{"formula": "CaAc₂Te₄", "sg": "No. 122", "xc": "r²SCAN+rVV10", "cell volume per atom [Å^3/atom]": 34.3}
{"formula": "TiO₂-II", "sg": "No. 60", "experiment": "TiO2 (P42/mnm): volume 10.39 Å³/atom (diffraction)", "xc": "r²SCAN+rVV10", "cell volume per atom [Å^3/atom]": 10.2}
{"formula": "Mg₂GeO₄", "sg": "No. 62", "experiment": "Mg2GeO4 (Fd-3m): volume 10.01 Å³/atom (diffraction)", "xc": "HSE06", "cell volume per atom [Å^3/atom]": 10.9}
{"formula": "Fe₂Al", "sg": "No. 139", "xc": "r2SCAN", "cell volume per atom [Å^3/atom]": 12.4}